[r²SCAN] Ag3InHfO5 in Cc: volume = 15 Å³/atom
[r²SCAN] Nb₆C in P2₁/m, No. 11: volume = 16 Å³/atom
[r²SCAN] Mo₃Fe₄Si₄ in Immm, No. 71: formation energy = -0.2 eV/atom
[r²SCAN] ErMnRu2B4 in P-6m2 (remark: 4f moments left out): magnetic moment = 0.0 μB/atom
[r²SCAN] Ag3ZnFe3F14 in R-3m: magnetisation with spins free to turn = 0.00 T, net moment per magnetic atom with spins free to turn = 0.00 μB
[r²SCAN] ilmenite-type ZnSnO3 in R-3: computed band gap = 2.2 eV [expt.: optical gap 3.7 eV (at an unstated temperature, by optical absorption)]
[r²SCAN] MnFe₈P in P6₃/mmc, No. 194: largest atomic moment = 2.85 μB, magnetisation = 2.31 T, size of the spin polarisation at Fermi level = 21 %, lead of parallel spins over the best other order = 25 meV per magnetic atom
[G0W0@r²SCAN] Rb₅GeO₃(NH)(NH₂) in P-1, No. 2: computed excess of the least direct gap over the band gap by G0W0, before the exciton = 0.00 eV
[r²SCAN+rVV10] LiIn₄GeBi₃ in P-43m, No. 215, (1 0 0) surface: surface energy = 0.7 J/m2
[r²SCAN] MnAu₅ in P-3m1, No. 164: density = 16.61 g/cm³, energy above competing phases = 96 meV/atom, cohesive energy = 3.46 eV/atom, states at Fermi level = 0.33 per eV per atom
[r²SCAN+U] AuCrF₃ in C2/m, No. 12: density = 5.99 g/cm³, energy above competing phases = 214 meV/atom, states at Fermi level = 0.12 per eV per atom
[AFQMC on cohesion (against r²SCAN)] Be₁₃C₅N₂ in P4/mmm, No. 123: correction by AFQMC to the cohesive energy = -0.24 eV per atom
[r²SCAN+DMFT at 600 K with a fixed double counting, paramagnetic] Ni₂VSb in P6₃/mmc, No. 194, double counting: fixed, bands: r2scan, kelvin: 600: paramagnet's gap by DMFT = 0.0 eV, paramagnet's largest lasting local moment along one axis by DMFT = 0.82 μB, largest instantaneous local moment along one axis by DMFT = 2.15 μB
[r²SCAN+U] Y2Cu2O5 in Pnma: computed least direct gap = 1.32 eV
[r²SCAN+rVV10] LaMoS3 in Pnma: formation energy = -1.7 eV/atom
[r²SCAN] MgNiAl₅ in I4/mmm, No. 139: formation energy = -0.2 eV/atom
[r²SCAN] NiGe3 in C2/m: volume = 18 Å³/atom
[HSE06] alpha-Zn₃(PO₄)₂: computed least direct gap = 5.57 eV
[r²SCAN] Y₂IrO₅ in P-1, No. 2: volume = 13 Å³/atom
[r²SCAN] TiAuGa in F-43m, No. 216: density = 9.44 g/cm³, energy above competing phases = 17 meV/atom, cohesive energy = 4.10 eV/atom
[r²SCAN] NaFe₄N₄ in I4/m, No. 87: shear modulus = 37 GPa, Young's modulus = 99 GPa
[r²SCAN] Sc₂Zn₃Ge₃ in P6₃mc, No. 186, nonmagnetic calculation: computed band gap = 0.0 eV
[r²SCAN] InGa₂AlO₆ in Pbca, No. 61: density = 5.51 g/cm³, energy above competing phases = 59 meV/atom, cohesive energy = 5.15 eV/atom
[r²SCAN+rVV10] TiCuSb in F-43m: formation energy = -0.1 eV/atom